Simulation summary

According to mBEEF, the (11-20) surface of FrLuSe2 in R-3m (10.3 Å film) (remark: doubtful: it includes the strain energy of another functional's geometry) has a γ$_{surf}$ of 0.4 J/m2.
At the GAM level, $\mathrm{V_{Fe}}^{0}$ (next to 8 Fe) in Fe5 Ga1 Ge2 in I4/mmm (32 atoms per supercell) shows an electronic density of states near the Fermi level (within about 0.4 eV) of 0.970 states/eV per atom, a spin polarization near the Fermi level of -59.50 %, a net magnetic moment of the simulation cell (spin only) of 40.58 μ_B and a largest on-site spin moment of 2.730 μ_B.
At the HSE06 level, a (010) slab of Br3 K2 Tl1 in Immm (film thickness 9.8 Å) shows an average nearest-neighbor distance of 3.294 Å, a slab thickness between the outermost nuclei of 6.762 Å and a minimum nearest-neighbour distance of 3.280 Å.
According to SevenNet-0 (machine-learned potential), $\mathrm{V_{Se}}^{0}$ (site 3 of 3) in ordered HfSnS$_{2.5}$Se$_{1.5}$ in Pm (24-atom cell, chemical potentials of the pure elements) (remark: doubtful: it includes the strain energy of another functional's geometry) has a formation enthalpy of 2.7 eV.
According to optB88-vdW, a nanosheet of F8 Ge2 Sn1 in C2/m (3-layer slab) has a harmonic mean of the directional hole effective masses of 3.016 m0.
According to r2SCAN, $\mathrm{Ge_{In}}$ in In1 Ir8 La3 in R3m (substituted fraction x = 1/4) has an energy of substitution of 0.2 eV.
According to PBEsol, $\mathrm{Ti_{Mo}}^{0}$ (next to 8 Mo) in Mo5 Ta2 Ti1 in I4/mmm (32-atom cell, chemical potentials of the pure elements) has a formation enthalpy of 0.0 eV.
According to r2SCAN+rVV10, $\mathrm{H_{i}}^{0}$ in Fe4 Mg1 Mo1 in F-43m (24-atom cell, chemical potentials of the pure elements) (remark: doubtful: it includes the strain energy of another functional's geometry) has a formation enthalpy of 0.1 eV.
At the r2SCAN level, $\mathrm{Cd_{Ag}}$ in hexagonal silver nickel oxide in P6$_{3}$/mmc (substituted fraction x = 1/8) shows an electronic density of states near the Fermi level (within about 0.4 eV) of 0.386 states/eV per atom, a spin polarization near the Fermi level of 99.09 %, a net magnetic moment of the simulation cell (spin only) of 9 μ_B and a largest on-site spin moment of 1.121 μ_B.
When TeO2 (P41212) is measured, the smallest direct gap is 3.79 eV (alpha-TeO2 (paratellurite), powder, diffuse reflectance spectroscopy). According to HISS, alpha-tellurium(IV) oxide in P4$_{1}$2$_{1}$2 has a calculated lowest direct bandgap of 4.723 eV.
At the HSE06 level, a vanadium-for-tungsten substitution (site 3 of 4) in C1 Cr3 N6 W4 in P3m1 (8.33% V doping) (remark: doubtful: the cells may be in different spin or electronic states, so their differences needn't come from the stated change) shows a net magnetic moment of the simulation cell (spin only) of 20.09 μ_B.
According to MACE-MPA-0 (machine-learned potential), $\mathrm{V_{Al}}^{0}$ (site 1 of 5) in ordered W$_{0.5}$Mo$_{0.5}$Al$_{5}$ in P312 (36-atom cell, chemical potentials of the pure elements) has a formation enthalpy of 1.5 eV.